DFT results

formula; space group; case; functional; remark; result; observed
Ca2RbCl5; Immm, #71; -; PBEsol; doubtful; directionally averaged hole effective mass (harmonic mean) 2.181 mₑ; -
W2S3Te; C2/m, #12; sheet, 1-layer; LDA; doubtful: it includes the strain energy of another functional's geometry; E_f -0.74 eV per atom; -
Ti4CN3; P2/c, #13; -; r2SCAN+D3(BJ); doubtful: it includes the strain energy of another functional's geometry; E_f -1.82 eV per atom; -
MgPdAg6; Fmmm; -; EAM (force field); -; atomic volume 17.3 Å3/atom; -
BiAs3; R-3m; (0001) surface, 11.0 Å film; HSE06; -; density of states N(E) averaged over approximately E_F ± 0.2 eV 0.105 states/eV per atom; -
ScMg12; I4/mmm, #139; Zn at the Mg position (10-fold site), dopant: Zn, 2.08%; PBEsol; -; density of states N(E) averaged over approximately E_F ± 0.4 eV 0.479 states/eV per atom; -
wurtzite InP; P63mc, #186; Ru at the In position, site fraction 1/24; PBEsol; -; "theoretical largest E_g near the Fermi energy 0.623 eV; theoretical E_gap (HOMO-LUMO) 0.000 eV"; InP (P63mc): band gap = 1.42 eV (nanostructure, 300 K, photoluminescence)
bunsenite (NiO); -; -; r2SCAN; not the ground state; "theoretical largest E_g near the Fermi energy 0.824 eV; theoretical E_gap (HOMO-LUMO) 0.824 eV"; band gap = 3.85 eV (p-type)
cassiterite (SnO2); -; Zn at the Sn position, site fraction 1/8; DD-RSH-CAM; -; "theoretical largest E_g near the Fermi energy 2.068 eV; theoretical E_gap (HOMO-LUMO) 0.687 eV; total spin magnetic moment of the cell 2 Bohr magnetons; highest spin magnetic moment among all atomic sites 0.387 Bohr magnetons"; undoped SnO2 (tetragonal, P42/mnm): band gap = 3.6 eV
Ga2Ca2O5; Ima2, #46; C at the O position (4-fold site), site fraction 1/20; PBEsol; doubtful: two programs disagree under PBEsol; highest spin magnetic moment among all atomic sites 1.027 Bohr magnetons; -
Al3Ca4Si; Pmm2, #25; Zn at the Si position, site fraction 1/4; HSE06; -; substitution energy E_sub 0.76 eV; -
HfS2Br2; -; Te substituting for S (site 2 of 2) in a sheet, 1 in 12; HSE06; -; electron affinity 4.01 eV; -
In5Ga2Sb7; F222; Cd substituting for In (site 2 of 3), 10% Cd; LDA; doubtful: the cells may differ in a second way, such as a distortion that only some of them made, so their differences needn't come from the stated change; density of states N(E) averaged over approximately E_F ± 0.4 eV 0.438 states/eV per atom; -
Ru3NiSr2Ge4; C222, #21; -; MACE-MPA-0 (machine-learned potential); -; "G_Hill 44.99 GPa; Hill Young's modulus E_H 113.1 GPa; largest normal-mode wavenumber at the simulation cell's Brillouin-zone center 242.6 cm⁻¹; Poisson's ratio (Voigt–Reuss–Hill average) 0.257; v_L (polycrystal) 4.439 km s⁻¹; polycrystalline transverse sound velocity 2.538 km s⁻¹"; -
V3Ni; Pm-3n; -; SOGGA; -; atomic volume 12.2 Å3/atom; -
(100)-oriented AlGaCu surface; P4/nmm, #129; 10.2 Å thick; r2SCAN; -; "avg. NN distance r_NN 2.472 Å; slab thickness between the outermost nuclei 8.227 Å; shortest interatomic distance d_min 2.463 Å"; -
SnGeSTe; Pm, #6; sheet, 2-layer; LDA; doubtful; ionisation energy 5.08 eV; -
AlPd6Ba2Sb; R-3m, #166; -; PBEsol; -; E_f -0.59 eV per atom; -
(110)-oriented Ga3ZnCo4 surface; P4/mmm, #123; 10.0 Å thick; HISS; -; density of states N(E) averaged over approximately E_F ± 0.2 eV 0.298 states/eV per atom; -
Zn3HgCdTe5; Cm, #8; neutral Te-site vacancy (site 2 of 5), simulation box of 30 atoms; HSE06; -; "average nearest-neighbor outward relaxation at the defect site -0.012 Å; largest atomic shift in the host crystal 2.035 Å"; -
Al4CdAs4Se; R3m, #160; -; PBEsol; -; E_f -0.45 eV per atom; -
SnCs2Br2Cl4; I4/mmm, #139; Se at the Br position, site fraction 1/8; HSE06+SOC; doubtful: a hybrid seldom loses a moment, so this one has probably kept a false state from its start; "theoretical largest E_g near the Fermi energy 1.983 eV; theoretical E_gap (HOMO-LUMO) 1.983 eV; total spin magnetic moment of the cell 0.084 Bohr magnetons; highest spin magnetic moment among all atomic sites 0.046 Bohr magnetons"; -
Ti8FeCo3In4; P1; -; PET-OMat-S (machine-learned potential); -; "G_Hill 38.77 GPa; Hill Young's modulus E_H 102.8 GPa; largest normal-mode wavenumber at the simulation cell's Brillouin-zone center 286.7 cm⁻¹; energy of mixing ΔE_mix (reference states: Ti2CoIn and Ti2FeIn, both in space group C2/m) 2.552 meV per atom; Poisson's ratio (Voigt–Reuss–Hill average) 0.326; v_L (polycrystal) 4.769 km s⁻¹"; -
(010)-oriented ZnLa2Ca surface; Immm, #71; 10.8 Å thick; r2SCAN; -; density of states N(E) averaged over approximately E_F ± 0.2 eV 1.110 states/eV per atom; -